First-principles data

When rhombohedral Sc4AuAg2Cd (R-3m, no. 166) (+3% axial strain in the [0001] direction) is calculated with r²SCAN, the cell length a is 4.820 angstrom, the unit-cell edge length c is 24.48 angstrom, the density ρ is 7.129 g/cm^3, the mean nearest-neighbour (NN) spacing is 2.911 angstrom, the shortest bond length from Cd to its first coordination sphere is 3.011 angstrom and the distance from cadmium to the furthest atom in its first coordination sphere is 3.343 angstrom.
We ran HSE06 on tetragonal ordered Cd0.8Zn0.2Se (I-4, no. 82) (-3.6% isotropic strain within the (001) plane) and found that its cell length a is 9.222 angstrom, its unit-cell edge length c is 6.343 angstrom, its density ρ is 5.602 g/cm^3, its mean nearest-neighbour (NN) spacing is 2.546 angstrom, its shortest bond length from Zn to its first coordination sphere is 2.460 angstrom and its distance from zinc to the furthest atom in its first coordination sphere is 2.460 angstrom.
When monoclinic ordered TlBr0.8I0.2 (C2/m, no. 12) (+3% isotropic strain within the (001) plane) is calculated with r²SCAN, the cell length a is 16.28 angstrom, the b-axis length is 4.927 angstrom, the unit-cell edge length c is 11.11 angstrom, the density ρ is 6.227 g/cm^3, the mean nearest-neighbour (NN) spacing is 3.357 angstrom and the shortest bond length from Tl to its first coordination sphere is 3.326 angstrom.
Experimentally, PdSn (Pnma) has a = 6.13, b = 3.87, c = 6.32 Å (diffraction, on the paper's own axes). We ran r²SCAN on PdSn (Pnma) (+1.5% uniaxial strain along [100]) and found that its cell length a is 6.242 angstrom, its b-axis length is 3.863 angstrom, its unit-cell edge length c is 6.486 angstrom, its density ρ is 9.561 g/cm^3, its mean nearest-neighbour (NN) spacing is 2.672 angstrom and its shortest bond length from Sn to its first coordination sphere is 2.672 angstrom.
When unstrained MoGe2 (β, MoSi2 type, I4/mmm) is measured, the density is 8.91 g/cm³ (calculated from X-ray cell). We ran r²SCAN on hexagonal molybdenum digermanide (P6_222, no. 180) (-0.75% isotropic strain within the (0001) plane) and found that its cell length a is 4.770 angstrom, its unit-cell edge length c is 6.797 angstrom, its density ρ is 8.973 g/cm^3, its mean nearest-neighbour (NN) spacing is 2.651 angstrom, its shortest bond length from Mo to its first coordination sphere is 2.652 angstrom and its distance from molybdenum to the furthest atom in its first coordination sphere is 2.756 angstrom.
When monoclinic Au8Bi2Sb (C2/m, no. 12) is calculated with r²SCAN (remark: doubtful), the cell length a is 7.795 angstrom.
When monoclinic Ti2V4MoWSi4 (Cm, no. 8) is calculated with r²SCAN, the cell length a is 8.514 angstrom, the b-axis length is 6.549 angstrom, the unit-cell edge length c is 6.349 angstrom, the density ρ is 6.895 g/cm^3, the mean nearest-neighbour (NN) spacing is 2.502 angstrom and the conventional-cell β is 109.8 degrees.
We ran r²SCAN on monoclinic BaCaZnSe3 (P2_1/m, no. 11) and found that its cell length a is 4.247 angstrom, its b-axis length is 11.05 angstrom, its unit-cell edge length c is 7.386 angstrom, its density ρ is 4.798 g/cm^3 and its mean nearest-neighbour (NN) spacing is 2.686 angstrom.
We ran r²SCAN on monoclinic Mg2Cd5STe6 (Cm, no. 8) and found that its cell length a is 32.52 angstrom, its b-axis length is 4.553 angstrom, its unit-cell edge length c is 6.390 angstrom, its density ρ is 5.040 g/cm^3, its mean nearest-neighbour (NN) spacing is 2.725 angstrom and its conventional-cell β is 101.2 degrees.
When orthorhombic CeNiAlSi3 (Cmcm, no. 63) is calculated with PBEsol, the cell length a is 3.852 angstrom, the b-axis length is 15.92 angstrom, the unit-cell edge length c is 6.205 angstrom, the density ρ is 5.412 g/cm^3 and the mean nearest-neighbour (NN) spacing is 2.491 angstrom.
As measured, unstrained Ni2SiO4 (spinel, Fd-3m) has a = 8.044 Å (single crystal, single-crystal X-ray diffraction) and a density of 5.35 g/cm³. When Ni2SiO4 (Fd-3m) (-0.5% uniaxial strain along [111]) is calculated with HSE06, the cell length a is 8.043 angstrom, the density ρ is 5.348 g/cm^3, the mean nearest-neighbour (NN) spacing is 1.770 angstrom, the shortest bond length from Si to its first coordination sphere is 1.654 angstrom, the distance from silicon to the furthest atom in its first coordination sphere is 1.655 angstrom and the average strain perpendicular to the loading direction is 0.150 %.
In the lab, NiF2 (rutile, P42/mnm) shows a density of 4.815 g/cm³ (300 K, X-ray density). We ran PBEsol on PdF2-type nickel difluoride (ferromagnetic alignment) and found that its cell length a is 4.921 angstrom, its density ρ is 5.391 g/cm^3 and its mean nearest-neighbour (NN) spacing is 2.011 angstrom.
When Pd2NiSn4 (R-3m) is calculated with r²SCAN, the cell length a is 4.210 angstrom, the unit-cell edge length c is 27.67 angstrom, the density ρ is 8.755 g/cm^3 and the mean nearest-neighbour (NN) spacing is 2.641 angstrom.
We ran r²SCAN on monoclinic Ga7AlAs2Sb6 (Pm, no. 6) and found that its cell length a is 8.533 angstrom, its b-axis length is 4.268 angstrom, its unit-cell edge length c is 12.03 angstrom, its density ρ is 5.289 g/cm^3, its mean nearest-neighbour (NN) spacing is 2.568 angstrom and its conventional-cell β is 90.03 degrees.
In the lab, unstrained P (phase not stated) shows a density of 1.82 g/cm³ (300 K). When rhombohedral elemental phosphorus (R-3m, no. 166) (-1.2% axial strain in the [0001] direction) is calculated with HSE06+D3, the cell length a is 8.423 angstrom, the unit-cell edge length c is 11.04 angstrom, the density ρ is 1.821 g/cm^3, the mean nearest-neighbour (NN) spacing is 2.177 angstrom, the shortest bond length from P to its first coordination sphere is 2.177 angstrom and the distance from phosphorus to the furthest atom in its first coordination sphere is 2.178 angstrom.
Measurements on B2O3 (P3121) find a = 4.336, c = 8.34 Å and a density of 2.56 g/cm³ (B2O3-I (hexagonal)). We ran r²SCAN on alpha-B2O3 (P3121) (started as P3121) and found that its cell length a is 4.346 angstrom, its unit-cell edge length c is 8.355 angstrom, its density ρ is 2.537 g/cm^3, its mean nearest-neighbour (NN) spacing is 1.368 angstrom and its minimum nearest-neighbour distance for B is 1.366 angstrom.
We ran PBEsol on orthorhombic RuCo4Si5 (Cmmm, no. 65) and found that its cell length a is 3.896 angstrom, its b-axis length is 19.30 angstrom, its unit-cell edge length c is 2.892 angstrom, its density ρ is 7.287 g/cm^3 and its mean nearest-neighbour (NN) spacing is 2.375 angstrom.
When orthorhombic Pb3SnSe4 (Cmmm, no. 65) is calculated with r²SCAN, the cell length a is 8.689 angstrom, the b-axis length is 12.28 angstrom, the unit-cell edge length c is 4.342 angstrom, the density ρ is 7.568 g/cm^3 and the mean nearest-neighbour (NN) spacing is 3.055 angstrom.
When orthorhombic BaCaRu2O6 (Pmn2_1, no. 31) is calculated with r²SCAN, the cell length a is 7.849 angstrom, the b-axis length is 5.584 angstrom, the unit-cell edge length c is 5.555 angstrom, the density ρ is 6.486 g/cm^3, the mean nearest-neighbour (NN) spacing is 2.088 angstrom and the shortest bond length from Ba to its first coordination sphere is 2.549 angstrom.
Experimentally, Mn4C (Pm-3m) has a = 3.873 Å (X-ray powder diffraction). We ran PBEsol on perovskite-type Mn4C (remark: doubtful) and found that its cell length a is 3.721 angstrom, its density ρ is 7.472 g/cm^3, its mean nearest-neighbour (NN) spacing is 2.014 angstrom, its shortest bond length from C to its first coordination sphere is 1.860 angstrom and its distance from carbon to the furthest atom in its first coordination sphere is 1.860 angstrom.
We ran PBEsol on tetragonal Au3Ge (I4/mcm, no. 140) (under an applied pressure of 9 GPa) and found that its cell length a is 5.654 angstrom, its unit-cell edge length c is 8.191 angstrom, its density ρ is 16.83 g/cm^3, its mean nearest-neighbour (NN) spacing is 2.748 angstrom and its d_avg (Au site to first-shell neighbours) is 2.896 angstrom.
When tetragonal Cs2N3Br (P4/mbm, no. 127) is calculated with r²SCAN, the cell length a is 6.353 angstrom, the unit-cell edge length c is 8.274 angstrom, the density ρ is 3.856 g/cm^3 and the mean nearest-neighbour (NN) spacing is 2.304 angstrom.
When cubic Ge3Cl8 (F-43c, no. 219) (under an applied pressure of 6 GPa) is calculated with r2SCAN+D3(BJ), the cell length a is 15.93 angstrom, the density ρ is 3.294 g/cm^3, the mean nearest-neighbour (NN) spacing is 2.112 angstrom, the shortest bond length from Ge to its first coordination sphere is 2.084 angstrom, the distance from germanium to the furthest atom in its first coordination sphere is 2.357 angstrom and the volumetric strain is -22.87 %.
We ran r²SCAN on monoclinic Fe10CoPd (C2/m, no. 12) (-2% axial strain in the [010] direction) and found that its cell length a is 8.309 angstrom, its b-axis length is 5.635 angstrom, its unit-cell edge length c is 6.498 angstrom, its density ρ is 8.342 g/cm^3, its mean nearest-neighbour (NN) spacing is 2.463 angstrom and its shortest bond length from Fe to its first coordination sphere is 2.438 angstrom.